Simulation summary

crystal & space group & case & method & remark & result & observed \\
\hline
SnSiC2(11-20) surface & P3m1, trigonal & 8.4 Å film & HSE06@PBE & - & calculated band gap 1.01 eV & - \\
Re3Co & P63/mmc & (10-10) surface, 13.8 Å film & PET-OMat-S (machine-learned potential) & - & surface energy 3.20 J/m² & - \\
InAlO3 & R3, rhombohedral & - & SevenNet-0 (machine-learned potential) & - & volume 11.2 Å³ per atom & - \\
WMo2S3Se3 & - & freestanding sheet & DFT-HSE06 & - & calculated band gap 2.19 eV & - \\
BaCdPF & P4/nmm, tetragonal & - & DFT-PBEsol & - & formation energy -1.84 eV per atom & - \\
1T-TiSSe & P3m1 & sheet, 3 layers & r²SCAN+SOC & doubtful: it includes the strain energy of another functional's geometry & cleavage energy 0.07 J/m² & - \\
Hf4CN2 & I4/mmm, tetragonal & O-on-N substitution (O_N), 1 in 10 & DFT (LDA) & - & substitution energy -1.60 eV & - \\
CdTiCl6 & C2, monoclinic & - & PBE+D3(BJ) & doubtful & mean electron effective mass 2.46 electron masses & - \\
Cr3Si & Fm-3m & (110) surface, 6.0 Å film & DFT-r2SCAN & doubtful: it includes the strain energy of another functional's geometry & surface energy 2.22 J/m² & - \\
HfGe2SiO8 & Pmmm, orthorhombic & - & DFT-PBEsol & - & lattice constant a 2.914 Å; lattice constant b 6.381 Å; lattice constant c 6.389 Å; density 6.707 g/cm³; mean distance to the nearest neighbour 1.875 Å; mean distance from Ge to its 6 nearest neighbours 1.916 Å & - \\
cubic zinc sulfide & - & - & DFT (LDA) & - & volume 18.5 Å³ per atom & volume = 19.09 Å³/atom (diffraction) \\
titanium dioxide-II(100) surface & Pbcn, orthorhombic & 11.3 Å film & DFT-PBEsol & - & ionization potential 7.77 eV & TiO2 (phase not stated): ionisation energy = 7.3 eV \\
WMoN2 & P3m1, trigonal & - & DFT (LDA) & - & lattice constant a 2.818 Å; lattice constant c 11.32 Å & - \\
CdHgS2 & P-4m2 & neutral Hg-on-S antisite, 32-atom cell & DFT-PBEsol & - & calculated widest gap near the Fermi level 0.616 eV; calculated gap between filled and empty levels 0.000 eV & - \\
In4TeSe2S & P3m1 & Bi substituting for S, 1 in 4 & PBE+D3 & doubtful & net spin moment of the cell 0.010 μB; largest spin moment on one atom 0.002 μB & - \\
Ga4Al3As7 & Cm, monoclinic & neutral Ga monovacancy (V_Ga) (site 3 of 4), 42-atom cell & DFT-PBE & doubtful & net spin moment of the cell 1 μB & - \\
Ru3Cu3Al2 & R-3m & neutral Ru-on-Cu antisite (next to 2 Cu and 6 Ru), 32-atom cell, from the pure elements & DFT-PBE & doubtful: it includes the strain energy of another functional's geometry & formation energy 0.86 eV & - \\
Cu3CdAl8 & Cmmm, orthorhombic & - & DFT-PBEsol & - & density of states within about 0.4 eV of the Fermi level 0.278 states/eV per atom & - \\
Hg4ZnCdTe6 & C2 & - & PET-OMAD-S (machine-learned potential) & - & shear modulus (Hill average) 13.13 GPa; Young's modulus (Hill average) 34.76 GPa; highest zone-centre vibration of the computed cell 199.8 cm⁻¹; energy of mixing from Hg2ZnTe3 and Hg2CdTe3 in the C2 structure 0.201 meV/atom; Poisson's ratio (Hill average) 0.323; longitudinal speed of sound in a polycrystal 2.472 km/s & - \\
ScInYGaN4 & P2/m, monoclinic & neutral In antisite on the Sc site (In_Sc), 32-atom cell, from the pure elements & DFT-PBEsol & - & formation energy 4.24 eV & - \\
chromium & - & (001)-oriented slab, about 10 Å thick, with Mn for the outermost Cr & DFT-PBEsol & doubtful & work function 4.06 eV & - \\
Cu & - & (111) film, about 10 Å thick, with Ir for the outermost Cu & DFT-PBE & - & work function 5.76 eV & - \\
SiGe & R3m, rhombohedral & neutral Si interstitial (Si_i), under +0.5% of biaxial strain in the (0001) plane ({111} on the underlying cubic axes), 32-atom cell, Si-rich & DFT-PBEsol & - & formation energy 3.30 eV & - \\
SrPb2MgNb2O9 & P-3m1 & - & DFT-PBE & - & mean electron effective mass 0.68 electron masses & - \\
SnSi3Ge4 & Cm & - & DFT-r2SCAN & - & density of states within about 0.4 eV of the Fermi level 0.053 states/eV per atom & - \\
ScIn2GaO6 & R3 & W substituting for In (site 2 of 2), 1 in 8 & DFT-PBE & - & lattice constant a 5.378 Å; lattice constant c 14.44 Å; mean distance from the doped site to its 6 nearest neighbours 2.117 Å; change in volume per atom -0.049 % & - \\
alpha-PbO2-type SnO2 & Pbcn & (001) surface, 13.1 Å film & DFT-PBEsol & - & surface energy 1.58 J/m² & - \\
Al4PAs2Sb(010) surface & Cm, monoclinic & 4.1 Å film & DFT (LDA) & - & ionization potential 5.75 eV & - \\
SnGe2S2Se3Te & - & freestanding sheet & DFT-PBE & - & energy of mixing from Sn3S2Se3Te and Ge3S2Se3Te as such sheets 11.51 meV/atom & - \\
MgSiO3 & C2/m & (100) surface, 18.5 Å film & PBE+D3(BJ) & - & electron affinity 3.11 eV & - \\
α-cristobalite silica(001) surface & - & 5.3 Å film & PBE+D3(BJ) & - & ionization potential 7.57 eV & SiO2 (amorphous): ionisation energy = 9.4 eV \\
dimolybdenum nitride & R-3m, rhombohedral & - & rVV10 & doubtful: it includes the strain energy of another functional's geometry & formation energy -0.23 eV per atom & Mo2N (phase not stated): formation enthalpy = -19.5 kcal/mol (298 K) \\